GaAlPSb [#25], -2% biaxial strain in the (010) plane by r²SCAN -> E(ε) − E(0) 9.113 meV/atom, average in-plane normal stress (+ tensile, − compressive) -3.033 GPa
CrSBr, sheet, -1.2% uniaxial strain in its plane, at right angles to a shortest lattice vector by PBEsol+U -> ionization energy 6.38 eV
SiAl2 [P-3m1] by SevenNet-l3i5 (machine-learned potential) (remark: without LO-TO splitting) -> highest Γ-point phonon frequency 283 cm-1
WSiC2 [Cm] by GGA-PBE (remark: doubtful: the average over energy may be far from the value at the Fermi level itself, and can even change the other way) -> DOS within ~0.4 eV of EF 0.343 states/eV per atom
Zn5S4Te [#119] by HSE -> theoretical minimum direct band gap 2.305 eV
BaCaSb4 [#6], +1.6% biaxial strain in the (001) plane, other dimensions held by GGA-PBE -> average nearest-neighbor distance ⟨dNN⟩ 3.135 Å, shortest Ca–X distance (X in the first shell) 3.339 Å, distance from calcium to the furthest atom in its first coordination sphere 3.686 Å
SnO [Cmce] by r²SCAN+rVV10 -> average volume per atom 17.4 A^3/atom [expt.: SnO (P4/nmm): volume 17.48 Å³/atom (diffraction)]
NaAu4Sb2 [R-3m] by SevenNet-0 (machine-learned potential) -> average volume per atom 22.8 A^3/atom
Fe2SSe, sheet, +3% uniaxial strain along a shortest lattice vector, other dimensions held by GGA-PBEsol (remark: doubtful: the k-mesh, or the interpolation on it, may be too coarse) -> electron work function 4.61 eV
V3AgZn8 [#123] by MACE-MPA-0 (machine-learned potential) -> bulk modulus K 115 GPa
Sc2PCl3 [#123] by PW91 -> average volume per atom 22.9 A^3/atom
Na3Li2F5 [#166], +3% uniaxial strain along [0001] by GGA-PBE -> me* 0.67 m0
CuPt-ordered Ga2PAs, +3% uniaxial strain along [0001], other dimensions held by HSE06@PBE -> theoretical bandgap energy 1.13 eV [expt.: unstrained GaP0.5As0.5 (alloy, F-43m): band gap 2.05 eV]
RuCu4Al10 [#166], +2.4% biaxial strain in the (0001) plane by GGA-PBEsol -> DOS within ~0.4 eV of EF 0.348 states/eV per atom, E(ε) − E(0) 10.34 meV/atom, average in-plane normal stress (+ tensile, − compressive) 4.422 GPa
AgInSn2 [P-6m2], -3% uniaxial strain along [11-20], other dimensions held by LDA (remark: doubtful) -> DOS within ~0.2 eV of EF 0.408 states/eV per atom, E(ε) − E(0) 5.046 meV/atom
ZrCoP [#189] by GGA-PBE -> formation energy per atom -1.09 eV/atom
diamond (C), at 8 GPa by GGA-PBE -> arithmetic mean of the Voigt and Reuss shear moduli 534.5 GPa, E_VRH 1159 GPa, C11 1093 GPa, C12 149.6 GPa, C44 581.3 GPa [expt.: C (Fd-3m) at ambient pressure: C11 1079 GPa (single crystal, 300 K); C (cubic, Fd-3m) at ambient pressure: C12 124 GPa (single crystal); C (diamond, Fd-3m) at ambient pressure: shear modulus 534 GPa (natural diamond), Young's modulus 1141 GPa, C44 566 GPa (single crystal, 298 K)]
SnTi2O6 [C2], +1.5% biaxial strain in the (001) plane by rigid-ion Morse (force field) (remark: doubtful: this method may have relaxed the cell to another structure than the given one) -> E(ε) − E(0) 1.806 meV/atom, average in-plane normal stress (+ tensile, − compressive) 0.939 GPa
LiHS [#26], -2% uniaxial strain along [010] by GGA-PBEsol -> low-frequency dielectric constant 5.5
GeBi4Te7 [#164], +6.75% shear strain between [1-100] and [0001] by PBE0 (remark: doubtful: the step to a band edge, which was taken from another method's bands, may not hold here) -> theoretical minimum direct band gap 1.195 eV [expt.: unstrained GeBi4Te7 (P-3m1): band gap 0.21 eV (powder, temperature dependence of resistivity in the intrinsic region)]
Pd3Nb2Se8 [#55], -2.4% biaxial strain in the (010) plane by GGA-PBE -> distance from selenium to the furthest atom in its first coordination sphere 2.650 Å, lattice strain Δd/d0 of the (010) planes 1.486 %
Al8C3N4 [#166], at 10 GPa by GGA-PBEsol -> average volume per atom 10.5 A^3/atom [expt.: Al8C3N4 (R-3m) at ambient pressure: volume 10.93 Å³/atom (diffraction)]
Al8P7As [#25], +2% uniaxial strain along [010] by PBE0@PBE -> theoretical bandgap energy 2.77 eV
γ-Nb4N3, +1% biaxial strain in the (001) plane by LDA -> DOS within ~0.2 eV of EF 0.412 states/eV per atom